First-principles data

CoPd8 (I4/mmm) / DFT-PBEsol / majority-spin plasma energy: 4.7 eV / majority-spin electronic density of states N_↑(E$_{F}$): 0.32 per eV per atom / EPC constant λ (majority spin): 0.12 / electron–phonon transport coupling constant λ$_{tr}$ for majority-spin carriers: 0.12 / spin-resolved plasma frequency (minority channel): 3.1 eV / minority-spin DOS at E$_{F}$: 1.24 per eV per atom
LuNi2B2C (I4/mmm) / DFT (r2SCAN) / ħΩ_p: 4.8 eV / root mean square electron velocity on the Fermi surface: 0.40 ×10⁶ m/s / electronic density of states N(E$_{F}$) for both spin directions: 0.58 per eV per atom / electron-phonon coupling strength: 1.15 / transport EPC parameter: 1.10 / phonon energy at which the cumulative transport electron-phonon coupling reaches half its total: 19 meV [observed: plasma energy = 4 eV (single crystal), electron–phonon coupling constant = 1.14 (single crystal, by McMillan's formula, from Tc and the Debye temperature)]